formula & symmetry & system & lab value & method & result \\
\hline
NiPS3 & C2/m & +2% uniaxial strain along [100] & unstrained NiPS3 (C2/m): ordered moment = 1.05 μB (for Ni, by neutron diffraction) & rev-vdW-DF2 & orientationally averaged effective hole mass (harmonic average) 0.754 m_0; highest spin magnetic moment among all atomic sites 1.046 Bohr magnetons; elastic strain energy 2.793 meV atom⁻¹; σ$_{uniaxial}$ (tensile > 0) 2.553 GPa \\
Ga6P2BiSb3 & P3m1 & - & - & rMGGAC & 589 nm reflectivity 33.23 %; index of refraction at 589 nm 3.703; k at 589 nm 0.254; index of refraction at 193 nm 1.193; k at 193 nm 2.584 \\